| compound | space group | system | theory | remark | result | measured |
|---|---|---|---|---|---|---|
| NbWMo₂S₈ | #25 | under an applied pressure of 3 GPa | GGA-PBEsol | doubtful | density of states N(E) averaged over approximately EF ± 0.4 eV 0.236 states/eV per atom | - |
| hexagonal WO3 | P6/mmm | - | SevenNet-0 (machine-learned potential) | - | volume 16 A^3/atom | volume 14.99 Å³/atom (diffraction) |
| B20 CoGe | #198 | under an applied pressure of 5 GPa | r2SCAN meta-GGA | - | lowest Γ-point phonon frequency excluding acoustic modes (imaginary reported as negative) 151.6 cm-1 | - |
| BaAuTeF | #129 | - | DFT-LDA | - | ΔHf -2.0 eV/atom | - |
| SnSO₄ | #62 | - | r2SCAN+rVV10 | - | volume 14 A^3/atom | volume 13.87 Å³/atom (diffraction) |
| rock-salt RbCl | Fm-3m | +3% biaxial strain in the (001) plane | PET-MAD-S 1.6 (machine-learned potential) | - | energy relative to the unstrained structure 7.880 meV/atom; mean biaxial stress (tension positive) 1.058 GPa | - |
| Fe₂PtPd | #123 | AFM stacking of FM (100) layers | GGA-PBE | - | volume 14 A^3/atom | - |
| InGaAlP3 | P3m1 | -1% biaxial strain in the (0001) plane | HSE06@PBE | - | computed smallest valence-to-conduction band gap at the same k-point 2.025 eV | - |
| Zn2AsH | P4/mmm | - | PET-OMAD-S (machine-learned potential) | without LO-TO splitting | top zone-centre optical mode 645 cm-1 | - |
| Ti₂Rh₅Co₂Al₅ | #99 | - | SevenNet-l3i5 (machine-learned potential) | - | volume 13 A^3/atom | - |
| Zr₆AlSiC₄ | #187 | - | GGA-PBEsol | - | density of states N(E) averaged over approximately EF ± 0.4 eV 0.294 states/eV per atom | - |
| SnSi₅ | #44 | - | GFN1-xTB (tight binding) | - | Debye characteristic temperature from elastic data 417.8 K | - |